Formula; Space group; experimental value; Functional; Bulk modulus by the RPA [GPa]
Si₃Tc₂Zn; C2/c; -; the RPA on the bulk modulus (on r2SCAN's orbitals); 205
B₂In₃Ir₁₂Ta; R3m; -; the RPA on the bulk modulus (on r2SCAN's orbitals); 286
Re₃WZr₂; P6₃/mmc; -; the RPA on the bulk modulus (on r2SCAN's orbitals); 250
AcAlNaNbO₆; R3; -; the RPA on the bulk modulus (on PBEsol's orbitals); 194
ε-NTa; P6̄2m; bulk modulus = 288 GPa (powder, synchrotron X-ray diffraction in a diamond anvil cell); the RPA on the bulk modulus (on r2SCAN's orbitals); 328
La₂O₁₁Th₄; Cm; -; the RPA on the bulk modulus (on r2SCAN's orbitals); 165
rock-salt PSn; Fm3̄m; -; the RPA on the bulk modulus (on r2SCAN's orbitals); 86
N₄V₃W; P6̄m2; -; the RPA on the bulk modulus (on r2SCAN's orbitals); 337
WC-type NV; P6̄m2; NV (Fm-3m): bulk modulus = 267.7 GPa (film, from elastic constants measured by line-focus acoustic microscopy); the RPA on the bulk modulus (on r2SCAN's orbitals); 322
B₁₂MoTi₃V₂; P6/mmm; -; the RPA on the bulk modulus (on r2SCAN's orbitals); 269
Y2Rh3AuHg2; P-4m2; -; the RPA on the bulk modulus (on r2SCAN's orbitals); 125
OsTeTh₂; P6₃/mmc; -; the RPA on the bulk modulus (on r2SCAN's orbitals); 92
C₅HfW₄; R3m; -; the RPA on the bulk modulus (on r2SCAN's orbitals); 360
BHf₂Ir₆; Fm3̄m; -; the RPA on the bulk modulus (on r2SCAN's orbitals); 300
NbOs₈Ta; C2; -; the RPA on the bulk modulus (on r2SCAN's orbitals); 364
Zr6RuO; P-1; -; the RPA on the bulk modulus (on r2SCAN's orbitals); 131
ZrRh4Ir; Cmmm; -; the RPA on the bulk modulus (on r2SCAN's orbitals); 244